Within MACE-MPA-0+D3(BJ) (machine-learned potential), a two-dimensional structure of rhombohedral BiScSe2Te in R3m (1L) is found to have an enthalpy of formation of -0.81 eV per atom.
Within PET-MAD-S 1.6 (machine-learned potential), CsPbI3 in P4/mbm is found to have an enthalpy of formation of -1.34 eV per atom. Experiment gives CsPbI3 (Pnma) a formation enthalpy of -538.9 kJ/mol, or -1.117 eV/atom (solution calorimetry in DMSO).
Within DFT-PBEsol, triclinic Na6Li2HfO6 in P1 is found to have an enthalpy of formation of -1.91 eV per atom.
monoclinic V2Pt5NiSi8 in Pm was studied in DFT (r2SCAN), where its enthalpy of formation equals -0.56 eV per atom.
Within PET-MAD-S 1.6+D3(BJ) (machine-learned potential), orthorhombic In4P3As in I212121 is found to have an enthalpy of formation of -0.36 eV per atom.
Within TPSS, monoclinic Ti3AlCrN5 in Cm (remark: doubtful: it includes the strain energy of another functional's geometry) is found to have an enthalpy of formation of -1.40 eV per atom.
monoclinic HfTiV2O8 in Pm was studied in DFT (r2SCAN) (remark: doubtful: it includes the strain energy of another functional's geometry), where its enthalpy of formation equals -3.01 eV per atom.
Within DFT (r2SCAN), bixbyite La2O3 is found to have an enthalpy of formation of -3.68 eV per atom. Measurements on La2O3 (hexagonal, P-3m1) find a formation enthalpy of -428.7 kcal/mol (298.15 K).
cubic NbO in Pm-3m was studied in MACE-MPA-0 (machine-learned potential), where its enthalpy of formation equals -2.08 eV per atom. Experimentally, it has a formation enthalpy of -419.7 kJ/mol (298 K).
Within SevenNet-0+D3(BJ) (machine-learned potential), SnPtS2Se2 in C2/m is found to have an enthalpy of formation of -0.39 eV per atom.
monoclinic YLuCl6 in C2 was studied in r²SCAN+D3(BJ)-ATM, where its enthalpy of formation equals -2.65 eV per atom.
Within DFT-PBEsol, NbRu2Al in Fm-3m (remark: doubtful: it includes the strain energy of another functional's geometry) is found to have an enthalpy of formation of -0.62 eV per atom.
Within PET-MAD-S 1.6 (machine-learned potential), Pd3PtGeSi3 in Pm is found to have an enthalpy of formation of -0.53 eV per atom.
Within PET-MAD-S 1.6 (machine-learned potential), chalcopyrite MgSiN2 is found to have an enthalpy of formation of -1.36 eV per atom.
Within DFT-PBE, trigonal Ti2HfCN2 in P3m1 is found to have an enthalpy of formation of -1.47 eV per atom.
monoclinic Zr2Co6Cu6P7 in Pm was studied in PET-OMat-S (machine-learned potential), where its enthalpy of formation equals -0.49 eV per atom.